With DFT (PBEsol), we obtain for the (11-20) surface of TiSiC2 (P3m1) (6.5 Å film) a theoretical bandgap energy of 0.84 eV.
With DFT (PBE), we obtain for the SrAs2O6 (11-20) surface (P-31m, #162) (4.9 Å film) a theoretical bandgap energy of 3.06 eV.
With HSEsol, we obtain for In2GaN3 (I-4m2, #119) a theoretical bandgap energy of 0.84 eV.
Calculations on the SnGe (10-10) surface (P-3m1, #164) (11.1 Å film, hydrogen-capped) with revPBE+D3(BJ) yield a theoretical bandgap energy of 0.00 eV.
Calculations on the lonsdaleite silicon (11-20) surface (7.6 Å film, hydrogen-capped) with hybrid DFT (HSE06) yield a theoretical bandgap energy of 2.38 eV. In the lab, bulk Si (4-layer polytype, P63/mmc) shows a band gap of 1.2 eV (optical transmission).
Calculations on the AlB2-type scandium diboride (11-20) surface (6.3 Å film) with DFT-LDA yield a theoretical bandgap energy of 0.00 eV. Measurements on bulk ScB2 (P6/mmm) find a band gap of 0 eV (a metal, no gap).
With PBEsol+SOC, we obtain for hcp lutetium a theoretical bandgap energy of 0.00 eV. As measured, Lu (P63/mmc) has a band gap of 0 eV (a metal, no gap).
With hybrid DFT (HSE06), we obtain for FeTeS (Pmn21) a theoretical bandgap energy of 1.03 eV.
Calculations on ScAl3O6 (Cm, #8) with DFT (r2SCAN) yield a theoretical bandgap energy of 4.90 eV.
Calculations on PtSi4 (P4/nbm, #125) with BLYP yield a theoretical bandgap energy of 0.00 eV.
Calculations on Al2GeSiO7 (Cm, #8) with DFT (PBEsol) yield a theoretical bandgap energy of 3.67 eV.
With HSE06@PBE, we obtain for Mg7CdZn2S6Se4 (P1, #1) a theoretical bandgap energy of 3.09 eV.